Simulation summary

| compound | symmetry | case | functional | remark | result | experiment |
|---|---|---|---|---|---|---|
| δ-AuSn | P63/mmc, no. 194 | -4.5% biaxial strain in the (11-20) plane | DFT (PBEsol) | - | lattice constant a 4.258 Å; unit-cell parameter c 5.285 Å; calculated density 12.05 g/cc; average nearest-neighbor distance 2.736 Å; distance from tin to the closest atom in its first coordination shell 2.830 Å; longest Sn bond length in the first coordination shell 2.862 Å | unstrained AuSn (NiAs type, P63/mmc): density 11.6 g/cm³; unstrained AuSn (hexagonal, P63/mmc): a = 4.328, c = 5.523 Å |
| CaIn2P2 | P63/mmc, no. 194 | - | RPBE | - | orientationally averaged effective hole mass (harmonic average) 0.106 m_0 | - |
| germanous chloride | - | free-standing 2D crystal | PET-OMAD-S (machine-learned potential) | without LO-TO splitting | highest-frequency Γ mode without LO–TO splitting 256 1/cm | - |
| Sn4Si4C5Ge3 | P3m1, no. 156 | at 1.5 GPa | rev-vdW-DF2 | - | ΔV/V0 -1.826 % | - |
| Fe2CoNi | P4mm, no. 99 | - | MACE-MPA-0 (machine-learned potential) | doubtful: it relaxed to a cell whose proportions differ from the given one's by over 8% | V/N 11.7 A^3/atom | - |
| GaNO4 | P3121, no. 152 | - | MACE-MPA-0 (machine-learned potential) | - | elastic modulus C44 42.90 GPa; Hill-averaged Poisson ratio 0.284; longitudinal acoustic velocity (polycrystalline average) 5.606 km/s; polycrystalline transverse sound velocity 3.079 km/s; θD from the mean sound velocity 462.0 K | - |
| anhydrite (anhydrous calcium sulfate) | - | -4.5% biaxial strain in the (010) plane, other dimensions held | DFT (PBEsol) | without LO-TO splitting | highest-frequency Γ mode without LO–TO splitting 1147 1/cm | unstrained CaSO4 (Cmcm): highest zone-centre phonon 1160 cm⁻¹ (Raman) |
| lithium hexafluoroarsenate(V) | R-3, no. 148 | - | PBE0@PBE | - | calculated electronic band gap 8.36 eV | - |
| WMo2NbSe8 | P-6m2 | - | PBE+D3(BJ) | - | formation energy -0.69 eV/atom | - |
| palladium monoselenide | P42/m, no. 84 | -2% uniaxial strain along [100] | MACE-MPA-0 (machine-learned potential) | - | V/N 20.8 A^3/atom | unstrained PdSe (P42/mbc): volume 19.50 Å³/atom (153 K, diffraction) |
| CdZnGeO4 | Imma, no. 74 | on the lattice of CdZnSiO4 | PBE+D3(BJ) | - | conduction-band effective mass 0.22 m_0 | - |
| WMoCo6 | P-6m2, no. 187 | - | DFT (PBEsol) | - | D(E) averaged from about 0.2 eV below to about 0.2 eV above EF 0.780 states/eV per atom; spin polarization near the Fermi level -3.85 %; largest atomic spin magnetic moment 0.323 μ_B | - |